[DFT (r2SCAN)] Pa3N4Te (space group No. 166): formation energy = -1.9 eV/atom
[DFT (PBEsol)] SrPd2As2 (space group No. 139), (105) surface plane: surface energy = 0.8 J/m2
[DFT (r2SCAN)] V2Mo2O11 (space group No. 31), (010) surface plane: ionization energy = 8.2 eV
[DFT (r2SCAN)] ZrGaGe2 (space group Cmcm), (010) surface: surface energy = 1.2 J/m2
[DFT (r2SCAN)] InReO4 (space group No. 15): net magnetic moment = 0.0 μB/atom
[DFT (r2SCAN)] Ti4Au4C3 (space group R-3m): volume = 14 Å³/atom
[DFT (r2SCAN)] CaDyRu2Si2 (space group P4/nmm) (remark: 4f moments left out): net magnetic moment = 0.0 μB/atom
[DFT (LDA)] YPbGe2 (space group No. 63): shear modulus = 28 GPa, Young's modulus = 75 GPa
[r2SCAN+U] Ba3HgMn4(SO4)8 (space group P1): calculated band gap = 2.1 eV
[DFT (r2SCAN)] ZrMo2O6 (space group No. 14): shear modulus = 117 GPa, Young's modulus = 305 GPa
[DFT (r2SCAN)] Sr12BiV7O32 (space group No. 1): net magnetic moment = 0.0 μB/atom
[DFT (r2SCAN)] Ta28O33 (space group No. 38): volume = 12 Å³/atom
[DFT (r2SCAN)] Sc3Hf5N8 (space group R-3m): shear modulus = 187 GPa, Young's modulus = 451 GPa
[r2SCAN+rVV10] Rb2BiSbTe4 (space group No. 166): shear modulus = 17 GPa, Young's modulus = 43 GPa
[DFT (r2SCAN)] Mo36B36H (space group No. 119), no spin: volume = 10 Å³/atom
[r2SCAN+U] Zn3CoO4 (space group Pmn21): largest atomic moment = 2.50 μB, magnetisation = 0.00 T, lead of parallel spins over the best other order = -1 meV per magnetic atom
[r2SCAN, without spin-orbit coupling, at 300 K] InAsO3 (space group No. 62): density-of-states mass of the electrons = 1.35 mₑ, density-of-states mass of the holes = 4.09 mₑ
[DFT (r2SCAN)] HfSnO4 (space group No. 38), (017) surface plane: surface energy = 1.5 J/m2
[r2SCAN+rVV10] strontium dicarbide-II: volume = 19 Å³/atom; vs observed: volume = 19.25 Å³/atom (diffraction)
[DFT (r2SCAN)] La6Pd3ZnSn2 (space group No. 38), H at an interstitial site: binding energy of one added H atom = 0.93 eV, volume that one added H atom takes up = 1.2 Å³, change of the cell's net moment with one H atom added = 0.00 μB
[DFT (r2SCAN)] Mg2AsBr (space group No. 122): shear modulus = 10 GPa, Young's modulus = 27 GPa
[HSE06+D3] AgBe2GaTe4 (space group No. 121): calculated band gap = 1.7 eV
[DFT (r2SCAN)] PaVO5 (space group Pma2), (120) surface (remark: may be polar): surface energy = 1.0 J/m2
[r2SCAN (on a learned potential's structures, which DFT didn't relax again where its forces were small, with any size correction from that potential's own relaxations)] Ca3Ga2Te2O12 (space group No. 142), ion: Cu, by: interstitial, directions: 3: migration barrier for interstitial Cu in all three directions = 4.48 eV